Calculated properties

With PET-OMat-S (machine-learned potential), we obtain for NbTi3Si4 [Pmmm] (+0.5% isotropic strain within the (001) plane) a mean atomic volume of 15.1 Å3/atom.

With DFT (r2SCAN), we obtain for Ta2NbMoP4 [P3m1] (+4.5% biaxial strain in the (0001) plane) a lattice strain perpendicular to the (0001) planes of -3.017 %.

With DFT-PBEsol, we obtain for LaScO3 [P-3m1] a directional harmonic mean hole mass ⟨1/mh*⟩⁻¹ of 3.615 m_0.

Calculations on antiperovskite Sc3AlC with SCAN yield a formation energy per atom of -0.71 eV/atom.

With DFT-PBEsol, we obtain for Pb3ZrTi2O9 [Pmm2] (uniaxially strained by +1.5% along [100]) a mean atomic volume of 13.3 Å3/atom.

With DFT (LDA), we obtain for PtNiGe [P63/mmc] (remark: doubtful: it includes the strain energy of another functional's geometry) a formation energy per atom of -0.30 eV/atom.

With CHGNet 0.3.0 (machine-learned potential), we obtain for ω-Ti an arithmetic mean of the Voigt and Reuss shear moduli of 3.72 GPa, a Hill-averaged Young's modulus of 10.95 GPa, an energy with respect to the hexagonal close-packed structure of 31.42 meV atom⁻¹, a Poisson's ratio (Voigt–Reuss–Hill average) of 0.473, a polycrystalline longitudinal elastic wave velocity vl of 3.965 km/s and a transverse wave speed cT in a polycrystalline solid of 0.902 km/s. Experimentally, it has a shear modulus of 60 GPa (polycrystal, resonant ultrasound) and a Young's modulus of 152 GPa (polycrystal, resonant ultrasound). Experimentally, Ti (P63/mmc) has a Poisson's ratio of 0.32 (polycrystal, 295 K), a longitudinal speed of sound of 6130 m/s (293 K) and a transverse speed of sound of 3.12 km/s (commercially pure).

Calculations on KLaZr2O6 [P4/mmm] with DFT-PBEsol yield an average electron effective mass of 0.56 m_0.

Calculations on alpha-quartz GeO2 with DFT-PBEsol yield an a-axis lattice constant of 4.988 Å, a lattice constant c of 5.692 Å, a mass per unit volume of 4.251 g/cm3, a mean NN distance of 1.752 Å and a min. NN distance for Ge of 1.752 Å. When it is measured, a = 4.985, c = 5.648 Å (trigonal) and the density is 4.228 g/cm³ (hexagonal, α-quartz type).

With PET-OMat-S (machine-learned potential), we obtain for In4GaAsSb4 [R-3m] a formation energy per atom of 0.03 eV/atom.

Calculations on trigonal Se [P3221] (+1% isotropic strain within the (0001) plane) with PBE+D3 yield a calculated band gap of 0.72 eV. Measurements on unstrained Se (P3121) find a band gap of 1.74 eV.

With PBE+D3(BJ), we obtain for TiWS3Se [P3m1] a mass per unit volume of 6.128 g/cm3, a mean NN distance of 2.435 Å, an a-axis lattice constant of 3.255 Å, a lattice constant c of 12.01 Å and a mean distance d_avg of the 6 nearest atoms from the W site of 2.478 Å.